DFT results

GGA-PBEsol predicts that intermetallic Ti12In2GaSn in #187 has a cell volume per atom of 17.0 Å³/atom.
GGA-PBEsol gives ordered Sn0.5Ge0.5O2 in #65 a cell volume per atom of 10.8 Å³/atom.
r²SCAN predicts that B3NP2 in #44 has a cell volume per atom of 9.6 Å³/atom.
SevenNet-0 (machine-learned potential) predicts that Hf2PtNiGe2 in R3m has a cell volume per atom of 18.2 Å³/atom.
SevenNet-l3i5 (machine-learned potential) predicts that Mg3HgF8 in P2/m has a cell volume per atom of 12.7 Å³/atom.
PET-OMat-S (machine-learned potential) predicts that Ti2Ag in I4/mmm has a cell volume per atom of 17.3 Å³/atom.
r²SCAN predicts that Pb4SnTe5 (lead tin telluride) in #166 has a cell volume per atom of 34.4 Å³/atom.
As measured, ZnSe (P63mc) has a volume of 22.39 Å³/atom (diffraction). GGA-PBE gives wurtzite ZnSe in #186 a cell volume per atom of 23.6 Å³/atom.
In the lab, BaNiF4 (Cmc21) shows a volume of 14.59 Å³/atom (296 K, diffraction). PET-OMat-S (machine-learned potential) predicts that BaNiF4 (barium nickel fluoride) in #36 has a cell volume per atom of 15.3 Å³/atom.
PET-MAD-S 1.6+D3(BJ) (machine-learned potential) predicts that BiSb3Te6 in #6 has a cell volume per atom of 33.4 Å³/atom.
Experimentally, Sn (I4/mmm) has a volume of 29.51 Å³/atom (diffraction). GGA-PBEsol gives bct Sn in #139 a cell volume per atom of 26.4 Å³/atom.
Experiment gives In (I4/mmm) a volume of 26.14 Å³/atom (diffraction). MACE-MPA-0 (machine-learned potential) predicts that In in I4/mmm (remark: doubtful) has a cell volume per atom of 27.2 Å³/atom.
GGA-PBE predicts that ScInGa4Al2N8 in I-4m2 has a cell volume per atom of 12.3 Å³/atom.
PET-OMat-S (machine-learned potential) predicts that intermetallic CaIn in #139 has a cell volume per atom of 28.7 Å³/atom.
MACE-MPA-0 (machine-learned potential) predicts that K5NaAu2O2 (potassium sodium gold oxide) in #139 has a cell volume per atom of 27.6 Å³/atom.
GGA-PBEsol predicts that Sn2Pb2SiGe5 in #5 has a cell volume per atom of 28.0 Å³/atom.
Measurements on NaNO2 (Imm2) find a volume of 13.83 Å³/atom (diffraction). PBE+D3(BJ) gives NaNO2 in Imm2 a cell volume per atom of 13.4 Å³/atom.
PBE+D3(BJ) gives WSSe in #156 a cell volume per atom of 18.6 Å³/atom.
WC gives Ba3CaF4Cl4 in #107 a cell volume per atom of 21.6 Å³/atom.
PET-OMat-S (machine-learned potential) gives CoPt2Ni3 in C2/m a cell volume per atom of 12.7 Å³/atom.
SevenNet-0 (machine-learned potential) predicts that CaFI in #194 has a cell volume per atom of 38.0 Å³/atom.
Experiment gives LaTaO4 (Cmc21) a volume of 13.72 Å³/atom (diffraction). vdW-DF-C09 predicts that LaTaO4 (lanthanum tantalum oxide) in #13 has a cell volume per atom of 13.6 Å³/atom.
PET-OMat-S+D3(BJ) (machine-learned potential) gives ordered W0.5Mo0.5S2 in #8 a cell volume per atom of 17.6 Å³/atom.
GGA-PBE gives WNbO4 (tungsten niobium oxide) in #113 a cell volume per atom of 11.7 Å³/atom.
In the lab, AlPS4 (P222) shows a volume of 23.99 Å³/atom (diffraction). GGA-PBEsol predicts that AlPS4 in #82 has a cell volume per atom of 21.8 Å³/atom.
SevenNet-l3i5 (machine-learned potential) gives Au6SbAsS6 in R3 a cell volume per atom of 23.6 Å³/atom.
GGA-PBEsol gives InScZnO4 (indium scandium zinc oxide) in #160 a cell volume per atom of 12.6 Å³/atom.
MACE-MPA-0 (machine-learned potential) predicts that ordered PtSe0.5Te1.5 in #8 has a cell volume per atom of 25.1 Å³/atom.
In the lab, BP (F-43m) shows a volume of 11.77 Å³/atom (diffraction). GGA-PBEsol predicts that zinc-blende BP has a cell volume per atom of 11.5 Å³/atom.
MACE-MPA-0 (machine-learned potential) predicts that Cd2Zn2SnGeO8 in Pmm2 has a cell volume per atom of 12.8 Å³/atom.
Experiment gives NbCl4 (C2/m) a volume of 24.57 Å³/atom (diffraction). PBE+D3(BJ) predicts that NbCl4 (niobium chloride) in #12 has a cell volume per atom of 24.7 Å³/atom.
vdW-DF-cx predicts that intermetallic Mg2AgAu in #123 has a cell volume per atom of 17.7 Å³/atom.